First-principles data

According to DFT-r2SCAN, Ti2(PO4)3 [R-3c] has a Ti RMS displacement per axis at 0 K of 0.042 Å, a P RMS displacement per axis at 0 K of 0.041 Å and an O RMS displacement per axis at 0 K of 0.064 Å. According to DFT-r2SCAN, MoAl$_{3}$ [C2/m] (at 600 K) has a median MFP of heat-carrying phonons of 17 nm, a median speed of heat-carrying phonons of 4.1 km s⁻¹ and a median relaxation time of heat-carrying phonons of 3.6 ps. At the r2SCAN and r2SCAN+rVV10 level, HgZnTe2 [Cm] shows a static dielectric constant κ of 15.6. In experiments on Ca2BeSi2O7 (P-421m), the volume is 11.50 Å³/atom (diffraction). According to DFT-r2SCAN, melilite-type Ca$_{2}$BeSi$_{2}$O$_{7}$ has a volume of 11.4 Å^3/atom.